DFT results

* chalcopyrite MgSnP₂, phosphorus-site vacancy, in the growth limit that most favours this defect: r2SCAN with HSE06 band edges ΔHf (EF = E_VBM + Eg/2) 1.90 eV
* Ba₂Ti₄O₉F₂ (space group C2/m, no. 12): r2SCAN with HSE06 band edges (remark: only lower bounds) p-type Fermi-level pinning energy relative to the valence band maximum 2.02 eV, n-type doping limit below the CBM -0.35 eV
* rocksalt manganese monotelluride(111), terminated by half a layer of Mn, with Te beneath, from the bulk band edges: r2SCAN+rVV10 electron affinity 4.66 eV
* BaMn₄O₈(001) (space group I4/m, no. 87), BaMn₄O₈-terminated, with BaMn₄O₈ beneath: r2SCAN meta-GGA Δz of surface Ba (positive away from the slab center) 0.12 Å, Δz of surface Mn (positive away from the slab center) -0.26 Å
* double perovskite NaPr₂IrO₆(010), O-terminated, with O beneath, from the bulk band edges: r2SCAN meta-GGA (remark: 4f levels left out) electron affinity 4.31 eV
* alpha-cuprous aluminum chloride, chlorine-site vacancy: r2SCAN with HSE06 band edges number of unpaired electrons (q = +1) 0.00, number of unpaired electrons (q = 0) 1, number of unpaired electrons (q = -1) 0.00
* zincblende cadmium(II) telluride, vacancy-chlorine pair (V_Te–Cl_Te): HSE06 hybrid DFT metastable (3+/2+) triple donor level above the valence band 1.12 eV, metastable (3+/2+) triple donor level below the conduction band 0.40 eV
* Ca₂Pd₃Al(011̄2) (space group R3̄m, no. 166), terminated by half a layer of PdAl, with Ca beneath: r2SCAN meta-GGA Δz of surface Al (positive away from the slab center) -0.20 Å, Δz of surface Pd (positive away from the slab center) -0.20 Å
* Ag₂Al₂Te₃Se (space group C2, no. 5), self-trapped hole (STH): r2SCAN+rVV10 (remark: no self-trapped carrier was found) polaron self-trapping energy 0.00 eV
* ordered Si₀.₅Ge₀.₅ (space group F4̄3m, no. 216), migration of the tungsten interstitial, ordered zinc-blende, q = 0: r2SCAN meta-GGA (remark: At the highest saddle the closed shell isn't the lowest electronic state; If the spin changes on the way, to 2 unpaired electrons, the barrier in r2SCAN could be as low as 2.16 eV; If the spin changes on the way, to 2 unpaired electrons, the barrier in HSE06 could be as low as 2.18 eV; If the spin changes on the way, to 4 unpaired electrons, the barrier in r2SCAN in the smaller cell could be as low as 2.20 eV) ΔEm for 3D migration 2.58 eV
* osmium sesquisilicide (space group Pbcn, no. 60), boron replacing silicon, position 8d, fractional coordinates 0.18, 0.06, 0.59, growth limit with the lowest E_form for this defect: r2SCAN with HSE06 band edges ΔEf(q = 0) with the Fermi energy at the VBM 1.92 eV, ΔEf(q = -1) with the Fermi energy at the VBM 1.92 eV
* ferroelectric orthorhombic hafnium dioxide, oxygen-titanium pair (Oᵢ–Ti_Hf): HSE06 hybrid DFT (3-/4-) transition level above the valence band 5.48 eV, (3-/4-) transition level below the conduction band 0.60 eV
* LiSi₂N₃ (space group Cmc2₁, no. 36), aluminum replacing silicon, in the growth limit that most favours this defect: r2SCAN with HSE06 band edges (remark: further charges may be stable) ΔHf (EF = E_VBM + Eg/2) -0.23 eV
* MgMnGe₂O₆(001) (space group C2/c, no. 15), terminated by 2 O, with O beneath, from the bulk band edges: HSE06 hybrid DFT VBM depth below vacuum 6.64 eV
* GaMoO₄(110) (space group I4₁md, no. 109), terminated by half a layer of O, with half a layer of O, GaMo, 2 O, 2 O and GaMo beneath: r2SCAN+U Δz of surface O (positive away from the slab center) -0.29 Å
* BaFeF₄(100) (space group Cmc2₁, no. 36), BaFeF₄-terminated, with BaFeF₄ beneath: r2SCAN+U local magnetic moment of the topmost Fe atoms 3.37 μ_B
* BaGa₂Se₄ (space group Cccm, no. 66), selenium antisite on the gallium site: r2SCAN+rVV10 with HSE06 band edges emission FWHM at room temperature for hole capture in charge state -1 0.37 eV
* C₂H₄CdN₈O₂ (space group P1̄, no. 2), oxygen-site vacancy, 2i, frac. coords. 0.15 0.42 0.7, atomic μ fixed by the host's decomposition phases: r2SCAN+rVV10 with HSE06 band edges ΔEf(q = +2) with the Fermi energy at the VBM -1.95 eV, ΔEf(q = +1) with the Fermi energy at the VBM 0.36 eV, ΔEf(q = 0) with the Fermi energy at the VBM 1.32 eV
* SrNb₆O₁₆(010) (space group Amm2, no. 38), Nb₂O₂-terminated, with O beneath: r2SCAN meta-GGA Δz of surface Nb (positive away from the slab center) -0.03 Å
* AgHgSI (space group Pmma, no. 51), migration of the silver vacancy, ion charge: 1, path: the easiest that leads in all three directions: r2SCAN+rVV10 on a learned potential's paths energy barrier for 3D migration 0.88 eV
* monoclinic ZrO2 (space group P21/c), Ni on Zr's site, in the growth that favours it most: r2SCAN with HSE06 band edges ΔHf (EF = E_VBM + Eg/2) 1.10 eV
* InF₂(100) (space group C2/c, no. 15), terminated by half a layer of In, with F beneath: r2SCAN meta-GGA Δz of surface In (positive away from the slab center) -0.28 Å
* AcCl3 (space group P63/m), interstitial Li: r2SCAN+rVV10 with HSE06 band edges (remark: further charges may be stable) (1+/0) donor level above the valence band 5.82 eV, donor ionization energy (1+/0) 0.55 eV
* BaGa₂O₃S(100) (space group Imm2, no. 44), Ga₂S-terminated, with 2 O beneath, from the bulk band edges: r2SCAN meta-GGA VBM depth below vacuum 6.77 eV
* 3R-calcium disilicide, dilute-limit Ga incorporation: r2SCAN meta-GGA (remark: it replaces Si) solution enthalpy at the solid solubility limit 0.28 eV, relaxation volume ΔV_rel 5.7 Å³ per solute atom, binding energy Eb of the most strongly bound adjacent solute–vacancy pair 0.18 eV
* W2O3(PO4)2 (space group Pnma): r2SCAN meta-GGA nearest-neighbour P–O distance 1.49 Å, nearest-neighbour W–O distance 1.69 Å
* BaCoP₂O₇(010) (space group P1̄, no. 2), O-terminated, with O and O beneath, from the bulk band edges: HSE06 hybrid DFT electron affinity 2.53 eV
* In₄As₃Te(001) (space group I4̄2m, no. 121), terminated by half a layer of In, with AsTe beneath: r2SCAN+rVV10 E_vac − EF 4.54 eV
* double perovskite Ba₂MgMoO₆(110), terminated by 2 O, with Ba₂MgMoO₂ beneath, from the bulk band edges: HSE06 hybrid DFT VBM depth below vacuum 6.83 eV
* thortveitite-type dimagnesium diphosphate(110), terminated by 2 O, with Mg beneath: r2SCAN meta-GGA energy separation of unfilled surface states below the conduction-band bottom 0.40 eV, isotropic surface stress f (tensile positive) 1.8 N/m
* RuSi0.5Ge0.5 (space group P213), random alloy: HSE06 hybrid DFT calculated Eg (direct) 0.78 eV, calculated bowing parameter b of the energy gap 0.14 eV [experiment: undoped RuSi0.5Ge0.5 (alloy, P213): band gap 0.2 eV (electrical transport)]
* LaCuSn (space group P6₃/mmc, no. 194), neutral copper-site vacancy, Cu-rich growth conditions: r2SCAN meta-GGA defect formation energy without geometry optimisation 0.68 eV, total magnetic moment change ΔM 0.0 μ_B